First-principles data

formula  space group  system  functional  remark  result  experiment
GaAlPN  I2<sub>1</sub>2<sub>1</sub>2<sub>1</sub>, #24  -  optB88-vdW  -  electron effective mass 0.20 m₀  -
In<sub>6</sub>P<sub>3</sub>Sb<sub>2</sub>As  P31m, #157  -  DFT (PBEsol)  -  bulk modulus B<sub>0</sub> 54 GPa  -
Ga<sub>2</sub>AuBi<sub>3</sub>  P6/mmm, #191  -  DFT (PBEsol)  -  formation energy from the elements 0.07 eV per atom  -
HCdOCl  P63mc  (11-20) surface, 9.1 Å film  r2SCAN meta-GGA  -  surface energy 0.48 J/m2  -
PbSb<sub>2</sub>Te<sub>4</sub>  R-3m, #166  2D slab, 1-layer-thick film  r2SCAN+rVV10  -  electron affinity (EA) 4.26 eV  -
HfO2  P42/nmc  neutral Hf interstitial, under -3% of biaxial strain in the (001) plane, 24-atom cell, O-rich  LAK  doubtful: it includes the strain energy of another functional's geometry  E<sub>form</sub> 19.83 eV  -
NbAsP  C2/m, #12  -  DFT (PBE)  -  minimum distance between any two atoms 2.427 Å  -
GeHfN<sub>2</sub>O  Cm, #8  -  SevenNet-l3i5 (machine-learned potential)  -  Debye temperature derived from elastic moduli 353.7 K  -
TiSnSe<sub>4</sub>(110)  Imma, #74  film thickness 5.2 Å  r2SCAN meta-GGA  -  ionization potential 5.80 eV  -
ZrTiSi<sub>4</sub>(110)  F222, #22  film thickness 8.6 Å  DFT (PBE)  -  average nearest-neighbour interatomic distance 2.543 Å; geometric slab thickness excluding atomic radii 7.728 Å; minimum distance between any two atoms 2.449 Å  -
Co<sub>2</sub>NiSi<sub>6</sub>(100)  I4/mmm, #139  film thickness 7.5 Å  r2SCAN+rVV10  -  WF 5.16 eV  -
CdSnSeTe  R3m  neutral Se interstitial, 28-atom cell  SCAN  -  near-Fermi-level density of states (DOS, window half-width ≈ 0.4 eV) 0.110 states/eV per atom  -
W<sub>2</sub>MoSi<sub>6</sub>  Fmmm, #69  Ge replacing Si (next to 3 Mo, 5 Si and 2 W), sublattice concentration 1/18  r2SCAN meta-GGA  -  near-Fermi-level density of states (DOS, window half-width ≈ 0.4 eV) 0.102 states/eV per atom  -
TiSn<sub>2</sub>S<sub>4</sub>Se<sub>2</sub>  Cm, #8  -  r2SCAN+rVV10  -  mean atomic volume 23.1 Å³/atom  -
WS<sub>2</sub>  P6<sub>3</sub>/mmc, #194  2D slab, 3 monolayers  DFT-LDA  -  ionization potential 5.36 eV  WS2 (R3m): ionisation energy 5.74 eV (film, 1 layer)
YSc<sub>2</sub>InN<sub>4</sub>  I-4m2, #119  neutral vacant In site, 32-site supercell  DFT (PBEsol)  doubtful  total spin moment per cell 0.365 μB; maximum local spin moment 0.071 μB  -
Cd<sub>3</sub>F<sub>2</sub>Br<sub>3</sub>Cl  Fmm2, #42  -  PBEsol+D3(BJ)  doubtful: it relaxed to a cell whose proportions differ from the given one's by over 8%  mean atomic volume 27.4 Å³/atom  -
Ni<sub>3</sub>IrSi<sub>4</sub>  Pm, #6  Ga replacing Si (site 4 of 4), sublattice concentration 1/16  PET-MAD-S 1.6 (machine-learned potential)  -  ΔE<sub>sub</sub> 0.31 eV  -
GaSb  I-4m2, #119  -  DFT (PBE)  -  near-Fermi-level density of states (DOS, window half-width ≈ 0.4 eV) 0.412 states/eV per atom  -
A-type Y<sub>2</sub>O<sub>3</sub>  P-3m1, #164  neutral H interstitial, 30-site supercell  DFT (PBEsol)  -  calculated max. energy gap near E<sub>F</sub> 3.777 eV; calculated energy gap between occupied and unoccupied states 0.000 eV  undoped Y2O3 (Ia-3): band gap 5.6 eV (approximate)
La<sub>2</sub>Si<sub>3</sub>N<sub>4</sub>O<sub>3</sub>(100)  P-42<sub>1</sub>m, #113  film thickness 3.9 Å  r2SCAN meta-GGA  -  ionization potential 4.66 eV  -
orthorhombic IrSi(100)  -  film thickness 11.1 Å  r2SCAN+SOC  -  near-Fermi-level density of states (DOS, window half-width ≈ 0.2 eV) 0.616 states/eV per atom  -
cubic GeTe(100)  Fm-3m, #225  film thickness 18.0 Å  DFT (PBE)  doubtful: it includes the strain energy of another functional's geometry  surface energy 0.09 J/m2  -
VMo4  Fmmm  (010) surface, 8.9 Å film  vdW-DF-cx  doubtful: it includes the strain energy of another functional's geometry  surface energy 3.37 J/m2  -
Hf<sub>2</sub>S<sub>2</sub>SeTe  Pm, #6  neutral F interstitial, 24-atom cell, chemical potentials of the pure elements  PET-MAD-S 1.6 (machine-learned potential)  doubtful: it includes the strain energy of another functional's geometry  E<sub>form</sub> -2.36 eV  -
ScTaNb<sub>2</sub>Re<sub>2</sub>  Imm2, #44  -  DFT (PBE)  -  theoretical density 11.97 g/cc; average nearest-neighbour interatomic distance 2.802 Å; lattice parameter a 5.301 Å; b-axis lattice constant 5.459 Å; c 7.516 Å; mean Nb–neighbor distance (6 nearest neighbors) 2.692 Å  -
HfS2  -  sheet  DFT (PBEsol)  -  electron affinity (EA) 5.21 eV  -
Mg8SnSi2Ge  I4/mmm  -  WC  doubtful: it includes the strain energy of another functional's geometry  ΔH<sub>mix</sub> relative to Mg<sub>4</sub>SiGe (P4/mmm) and Mg<sub>4</sub>SnSi (P4/mmm) 2.113 meV per atom  -
Rb<sub>2</sub>NaAgTi<sub>2</sub>O<sub>6</sub>  C2, #5  -  DFT (PBEsol)  -  Debye temperature derived from elastic moduli 247.0 K  -
FeCu<sub>3</sub>  P4/mmm, #123  -  DFT (PBE)  -  net magnetization 0.67 Bohr magnetons per atom  -
α-SnO  -  -  PBE+D3  -  formation energy from the elements -1.22 eV per atom  formation enthalpy -1.481 eV/atom (298 K, Barin thermochemical tables)
Re<sub>7</sub>B<sub>3</sub>  P6<sub>3</sub>mc, #186  S replacing B, 16.7% S substitution  rev-vdW-DF2  -  near-Fermi-level density of states (DOS, window half-width ≈ 0.4 eV) 0.575 states/eV per atom  -